Calculated properties

r2SCAN+D3(BJ) predicts that SrCdAsI in R-3m, No. 166 ((0001) plane strained biaxially by +2%) (remark: without LO-TO splitting) has a top optical phonon of 178 cm⁻¹.
HSE06 predicts that Sr2AuO2Br in R-3m, No. 166 has a theoretical band gap of 3.85 eV.
HSE06 predicts that WAg5 in R32, No. 155 has an energy of formation of 0.73 eV per atom.
HISS gives In2Al2P3Sb in R3m, No. 160 ((11-20) plane strained biaxially by +2%) a volume of 25.5 Å³ per atom.
SevenNet-l3i5 (machine-learned potential) gives Ti3In3Al2 in P-62m, No. 189 a bulk modulus of 85 GPa.
HSE06 predicts that In5N2PAs2 in R3m, No. 160 has an energy of formation of 0.05 eV per atom.
r2SCAN predicts that Ba3Sc2S6 in I4/mmm, No. 139 (in the Ba3Lu2S6 lattice) has a static permittivity of 21.4.
PBEsol gives AgPbIrH6 in P3m1, No. 156 an energy of formation of 0.05 eV per atom.
r2SCAN gives Ti2N in P-3m1, No. 164 (in the Hf2N lattice) (remark: doubtful: a control may not isolate what it is meant to, or may not be quite as described) a density of states within about 0.2 eV of the Fermi level of 0.846 states/eV per atom, a Drude plasma energy (mean over directions) of 3.150 eV, a Drude plasma energy (in the basal plane) of 3.060 eV, a Drude plasma energy (along c) of 3.322 eV, a resistivity times mean free path, ρλ (mean over directions) of 13.75 10⁻¹⁶ Ω m² and a resistivity times mean free path, ρλ (in the basal plane) of 14.20 10⁻¹⁶ Ω m².
PET-MAD-S 1.6+D3(BJ) (machine-learned potential) gives Fr2Li3I2Br3 in C2/m, No. 12 a shear modulus (Hill average) of 8.27 GPa, a Young's modulus (Hill average) of 21.04 GPa, a highest zone-centre vibration of the computed cell of 336.1 cm⁻¹, a Poisson's ratio (Hill average) of 0.273, a longitudinal speed of sound in a polycrystal of 2.385 km/s and a transverse speed of sound in a polycrystal of 1.333 km/s.
LDA predicts that rock-salt PbSe in Fm-3m has a volume of 27.5 Å³ per atom. When PbSe (Fm-3m) is measured, the volume is 28.45 Å³/atom (120 K, diffraction).
r2SCAN predicts that AgCuO2 in Pmmm, No. 47 (remark: without LO-TO splitting) has a top optical phonon of 569 cm⁻¹.